Calculated properties

Formula & Symmetry & experiment & Method & Volume [Å³/atom] \\
\hline
orthorhombic SmAuAs$_2$ & Cmce, orthorhombic & - & DFT (r2SCAN) & 21.2 \\
La2ZnPtO6 & C2/m & - & DFT (r2SCAN) & 12.6 \\
triclinic Bi$_6$Ti$_3$RuO$_{18}$ & P1, triclinic & - & DFT (r2SCAN) & 13.0 \\
monoclinic Fe$_2$Pt$_8$Cu & C2/m, monoclinic & - & DFT (r2SCAN) & 14.6 \\
MgCo3P2 & C2/m & - & DFT (r2SCAN) & 12.0 \\
trigonal Li$_2$NpBr$_6$ & P-31m, trigonal & - & r2SCAN+rVV10 & 28.1 \\
monoclinic PdZrSe$_2$ & P2$_1$/c, monoclinic & - & r2SCAN+rVV10 & 23.4 \\
triclinic C$_{20}$H$_{15}$I$_2$NO & P-1, triclinic & - & r2SCAN+rVV10 & 11.8 \\
trigonal YZrIrO$_6$ & P-31c, trigonal & - & DFT (r2SCAN) & 13.1 \\
trigonal SrCaAu$_2$Sb$_2$ & P-3m1, trigonal & - & r2SCAN+rVV10 & 26.3 \\
monoclinic MoCoNi$_4$ & C2/m, monoclinic & - & DFT (r2SCAN) & 11.3 \\
Ni2RhCuN & P4/mmm & - & DFT (r2SCAN) & 11.0 \\
cubic ScRh$_2$Al & Fm-3m, cubic & - & DFT (r2SCAN) & 14.8 \\
orthorhombic calcium magnesium dioxide & Pnma, orthorhombic & - & DFT (r2SCAN) & 11.8 \\
rhombohedral Ga$_2$PaBr$_6$ & R-3, rhombohedral & - & r2SCAN+rVV10 & 34.2 \\
monoclinic In$_3$SnI$_5$ & P2$_1$/c, monoclinic & - & r2SCAN+rVV10 & 37.4 \\
monoclinic K$_2$Mg$_3$Br$_8$ & C2/m, monoclinic & - & r2SCAN+rVV10 & 30.8 \\
Ti12SnBi3 & Pmmm & - & DFT (r2SCAN) & 18.6 \\
monoclinic UHf$_3$Se$_8$ & C2/m, monoclinic & - & r2SCAN+rVV10 & 27.1 \\
rhombohedral calcium iridate & R-3c, rhombohedral & CaIrO3 (Cmcm): volume 11.34 Å³/atom (diffraction) & DFT (r2SCAN) & 11.5 \\
tetragonal Pd$_{12}$AgSn$_3$ & P4/mmm, tetragonal & - & DFT (r2SCAN) & 15.9 \\
hexagonal La$_3$Mg$_3$Ir$_2$In & P-62m, hexagonal & - & DFT (r2SCAN) & 24.1 \\
orthorhombic AgZnSb & Aem2, orthorhombic & - & DFT (r2SCAN) & 23.2 \\
BaCuCmTe3 & Cmcm & - & r2SCAN+rVV10 & 31.6 \\